## CaLa9Y2 (space group P4/mmm), neutral Y vacancy, 24-atom cell
HSE06 results
near-Fermi-level density of states (DOS, window half-width ≈ 0.4 eV): 1.137 states/eV per atom

## Ca₆AuSb₂, slab model of the (10-10) surface, thickness: approx. 14 Å, indexing: ordered cell, substitution: Ba for outermost Ca
r²SCAN results
near-Fermi-level density of states (DOS, window half-width ≈ 0.2 eV): 0.477 states/eV per atom

## Ba₃Ag₈Ga₃ (space group P-1, no. 2), substitutional Ca impurity at the Ba site (17-fold site), 1 out of 6
r²SCAN results
near-Fermi-level density of states (DOS, window half-width ≈ 0.4 eV): 0.449 states/eV per atom

## IrCo2Cu2Al5 (space group C2/m)
r²SCAN results
E_form: -0.40 eV atom⁻¹

## HfNi₄Al₃ (space group R-3m, no. 166), substitutional Cd impurity at the Al site (8-fold site), 1 out of 12
r²SCAN results
near-Fermi-level density of states (DOS, window half-width ≈ 0.4 eV): 0.491 states/eV per atom

## BaMgH₄ (space group Cmcm, no. 63), (1 1 0) facet, film thickness 7.9 Å
MS-B86bl results
ionisation energy: 3.48 eV

## CdZn₃SnO₆ (space group R3m, no. 160)
r²SCAN results
calculated largest energy gap near the Fermi level: 0.308 eV
calculated energy gap between occupied and unoccupied states: 0.308 eV

## Al5InGa2Te2Se6 (space group Pm)
rev-vdW-DF2 results
remark: doubtful
conduction-band effective mass: 0.37 m_0

## TiWCoPt (space group Pmmm, no. 47)
r²SCAN results
length of lattice vector a: 3.666 Å
lattice constant b: 3.862 Å
unit-cell edge length c: 3.954 Å

## FeCo₂Pt (space group P4mm, no. 99)
PET-OMat-S (machine-learned potential) results
remark: without LO-TO splitting
highest-frequency Γ mode without LO–TO splitting: 247 cm⁻¹

## HfV₃Ga₂N₂ (space group P3m1, no. 156), neutral Ga monovacancy (next to 6 Ga, 3 Hf and 3 V), 32-atom supercell
PBEsol results
near-Fermi-level density of states (DOS, window half-width ≈ 0.4 eV): 0.736 states/eV per atom

## Sc₃CoZn₂ (space group P4/mmm, no. 123)
HISS results
calculated bandgap: 0.00 eV

## TaWMo₃N₅ (space group P3m1, no. 156), substitutional Hf impurity at the W site, 1 out of 4
PBEsol results
energy of substitution: -3.22 eV

## Ta₂WV₃C₆ (space group P-1, no. 2), substitutional Cr impurity at the vanadium site (site 2 of 2), 1 out of 6
LDA results
remark: doubtful: it includes the strain energy of another functional's geometry
energy of substitution: 1.40 eV

## Ta₄Nb₄AsP₇ (space group Cm, no. 8), neutral Nb monovacancy (site 4 of 4), relative to the pure elements, supercell of 32 atoms
PET-OMAD-S (machine-learned potential) results
E_f: 3.84 eV

## Mg₆Rh₂Pd (space group P-3m1, no. 164), substitutional Sn impurity at the Mg site (next to 3 Mg, 1 Pd and 3 Rh), 1 out of 24
optB88-vdW results
remark: doubtful: it includes the strain energy of another functional's geometry
energy of substitution: -0.02 eV

## Mg2Pd4Sn3, (001) film, about 9 Å thick ({0001} on the underlying hexagonal axes), with Ga for the outermost Sn
PBEsol results
near-Fermi-level density of states (DOS, window half-width ≈ 0.2 eV): 0.477 states/eV per atom

## HfTiN (space group C2/m, no. 12), (0 0 1) facet, film thickness 14.5 Å
HSE06 results
calculated bandgap: 0.00 eV

## Ca₃SiO (space group Imma, no. 74), substitutional S impurity at the O site, 25% S-doped
rSCAN results
calculated largest energy gap near the Fermi level: 0.790 eV
calculated energy gap between occupied and unoccupied states: 0.790 eV
measured: undoped Ca3SiO (Imma): band gap 0.87 eV (powder, diffuse reflectance)

## Cd₃O₂S (space group Cc, no. 9), (0 1 0) facet, film thickness 5.7 Å
HSE06 results
calculated E_g (direct): 2.481 eV

## La₄YIn₅ (space group P4/mmm, no. 123), (1 1 0) facet, film thickness 8.1 Å
r²SCAN results
remark: doubtful: the cell's symmetry or starting geometry may have kept it from a lower structure
workfunction: 3.36 eV

## NiCu8 (space group I4/mmm)
WC results
near-Fermi-level density of states (DOS, window half-width ≈ 0.4 eV): 0.364 states/eV per atom

## Ti₅Cu₃ (space group P4/mmm, no. 123), substitutional Nb impurity at the Ti site (site 2 of 3), 1 out of 20
HSE06 results
energy of substitution: 0.35 eV

## YRhP (space group I4₁md, no. 109)
PET-OMat-S (machine-learned potential) results
cell volume per atom: 18.8 Å^3/atom